SnCN2 (R-3m) | r2SCAN meta-GGA | calculated minimum direct band gap: 1.714 eV
wurtzite CdTe (P63mc), +1.5% shear strain between [0001] and [11-20] | r²SCANh | calculated minimum direct band gap: 1.678 eV; vs expt.: CdTe (P63mc): band gap 1.47 eV (film, UV-Vis absorption)
Bi₄STe₅ (Cm), shear strain of +2.25% between the [010] and [001] directions | r²SCAN-L | calculated minimum direct band gap: 0.679 eV
HfCdCu₂Se₂Te₂ (Fmm2) | DFT (PBEsol) | calculated minimum direct band gap: 0.799 eV
In₂B₂PAs₃ (Cm), +0.75% (010) biaxial strain | HSE03 | calculated minimum direct band gap: 0.270 eV
CuAuO (P2₁/m), +0.5% (100) biaxial strain | HSE06 hybrid DFT | calculated minimum direct band gap: 1.502 eV
SnZnAsP (I2₁2₁2₁) | DFT (PBEsol) | calculated minimum direct band gap: 0.323 eV
SbNO2F6 (Cmmm), at 8 GPa | DD-r²SCANH | calculated minimum direct band gap: 9.668 eV | optical transition energy (median): 18.31 eV
urea (CH₄N₂O), 4 GPa | HSE06+D3 | calculated minimum direct band gap: 6.929 eV | reciprocal of the direction-averaged inverse hole effective mass: 4.270 m_e; vs expt.: CH4N2O (P-421m) at ambient pressure: optical gap 6.18 eV (optical data)
CoCdCsH₆ (P312), 12 GPa | HSE06 hybrid DFT | calculated minimum direct band gap: 4.219 eV | reciprocal of the direction-averaged inverse hole effective mass: 0.660 m_e
PbTlBr₃ (R-3c) | N12-SX | calculated minimum direct band gap: 3.140 eV
Cd₂Pb₄Se₃Te₃ (Cm), 1.5 GPa | DFT (PBEsol) | calculated minimum direct band gap: 0.722 eV